DFT results

Formula & Symmetry & measured & Method & Remark & Formation energy from the elements [eV atom⁻¹] \\
\hline
Fe$_{8}$MoWZr$_{2}$ & P3m1 & - & PET-OMat-S (machine-learned potential) & - & -0.08 \\
GaLiTe$_{2}$ & P4/mmm & - & MACE-MPA-0 (machine-learned potential) & - & -0.31 \\
CdF2 & P42/mnm & CdF2 (Fm-3m): formation enthalpy = -700.4 kJ/mol (298 K, fluorine bomb calorimetry) & DFT (PBEsol) & - & -2.13 \\
Nb2CGa MAX phase & P63/mmc & - & r2SCAN meta-GGA & - & -0.64 \\
HfO$_{8}$Si$_{2}$Ti & I$\bar{4}$m2 & - & SevenNet-l3i5 (machine-learned potential) & - & -2.97 \\
Ag2PtNi & P3m1 & - & DFT (PBE) & - & 0.08 \\
Cu$_{3}$F$_{12}$K$_{4}$Mn & Cmmm & - & PBE+U & - & -2.54 \\
rhombohedral In$_{2}$O$_{3}$ & - & formation enthalpy = -925.92 kJ/mol (α, 298 K) & DFT (PBEsol) & - & -1.66 \\
Bi$_{2}$Sb$_{2}$SeTe$_{5}$ & Cm & - & DFT (PBEsol) & - & -0.18 \\
BInP$_{2}$ & P3m1 & - & DFT-LDA & doubtful: it includes the strain energy of another functional's geometry & 0.22 \\
ordered Ta$_{0.25}$Nb$_{0.75}$S$_{2}$ & P2/m & - & PBE+D3(BJ) & - & -1.13 \\
Ba$_{3}$Nb$_{2}$O$_{9}$Zr & P4/mmm & - & DFT (PBE) & doubtful: it includes the strain energy of another functional's geometry & -2.96 \\
As$_{2}$GeS$_{2}$Te$_{2}$ & I$\bar{4}$m2 & - & DFT (PBE) & doubtful: it includes the strain energy of another functional's geometry & 0.09 \\
Nb$_{2}$O$_{6}$PbSn & P4/mmm & - & DFT-LDA & - & -2.38 \\
ordered Hf$_{0.5}$Ti$_{0.5}$O$_{2}$ & R$\bar{3}$m & Hf0.5Ti0.5O2 (orthorhombic alpha-PbO2 type, disordered, Pbcn): formation enthalpy = -3.513 eV/atom (powder, 298 K, oxide-melt solution calorimetry with tabulated oxide enthalpies) & DFT (PBEsol) & - & -3.24 \\
Ni$_{4}$PtZn$_{5}$ & C2/m & - & revTPSS & doubtful: it includes the strain energy of another functional's geometry & -0.33 \\